| compound | symmetry | experimental value | theory | result |
|---|---|---|---|---|
| Sr2PdPt4Sn3 | P-4m2 | - | r2SCAN | abs. cross section per particle volume (small sphere in water, 400–700 nm) 26 μm²/μm³; abs. cross section per particle volume (small sphere in water, 700–1350 nm) 6.6 μm²/μm³ |
| RbCoFeF6 | P-1 | - | r²SCAN+U | calculated direct band gap 1.78 eV |
| Np1 O6 Pm1 Sc1 | P-31c | - | r2SCAN | spacing between the uppermost valence band and the next one of like spin 0.00 eV; absolute energy difference between the majority- and minority-spin VBMs 0.66 eV |
| Al1 Li3 O4 Rb2 | Ibam | - | r2SCAN | electron DOS effective mass 0.45 m₀; Nc at 300 K 7.5e+18 per cm³; energy separation to the next conduction band 1.18 eV; mh 2.7 m₀; hole DOS mass mdh 2.7 m₀; effective density of states for holes at T = 300 K 1.1e+20 per cm³ |
| Ca3 La1 Te4 | Cmmm | - | r²SCAN+rVV10 | plasma energy ħω_p 2.93 eV; root-mean-square Fermi velocity 6.04 ×10⁵ m/s; resistivity–mean free path product (ρλ) 34.7 ×10⁻¹⁶ Ω m²; lowest free-carrier plasma energy 2.75 eV; maximum plasma frequency 3.08 eV; product of bulk resistivity and mean free path (ρ0λ) along the optimal axis 31.8 ×10⁻¹⁶ Ω m² |
| C18H12N2S2 | C2 | volume 11.02 Å³/atom (100 K, diffraction) | r²SCAN+rVV10 | V/N 10.7 Å3/atom |
| Al1 P1 Se1 | C2/m | - | r²SCAN+rVV10 shifted to the HSE06 gap | n(0) 2.55; clamped-ion dielectric permittivity ε(∞) 6.51; n at 589 nm 2.70; birefringence Δn at long wavelengths 0.284; Δn at 589 nm 0.377; absorption threshold for vertical transitions at α = 1 μm⁻¹ 2.03 eV |
| In3 Mg10 Zn3 | P-62m | - | r2SCAN | nearest-neighbour spacing d(Mg–Mg) 2.78 Å; first-neighbor distance r(Mg–In) 2.88 Å; first-neighbor distance r(Mg–Zn) 2.89 Å |
| Nb2 O9 Sc1 Sr3 | P-3m1 | - | r2SCAN | average partial charge on strontium by Bader partitioning 1.64 e; average partial charge on scandium by Bader partitioning 2.05 e; average partial charge on niobium by Bader partitioning 2.69 e; average partial charge on oxygen by Bader partitioning -1.37 e |
| C6H6N2O | P21/c | volume 9.66 Å³/atom (173 K, diffraction) | r²SCAN+rVV10 | V/N 8.9 Å3/atom |
| CaLaSn | P4/nmm | - | r2SCAN | first-neighbor distance r(Ca–Sn) 3.30 Å; first-neighbor distance r(La–Sn) 3.33 Å |
| Ag1 C1 Sc2 Y1 | P4/mmm | - | r2SCAN | principal component of the electric field gradient at the yttrium site -18.0 ×10²¹ V/m²; (Vxx − Vyy)/Vzz at the Y site 0.00; principal component of the electric field gradient at the scandium site -12.7 ×10²¹ V/m²; (Vxx − Vyy)/Vzz at the Sc site 0.03; unsigned quadrupole coupling constant (QCC) of Sc 67.8 MHz; position of the highest-frequency peak in the scandium NQR spectrum 14.5 MHz |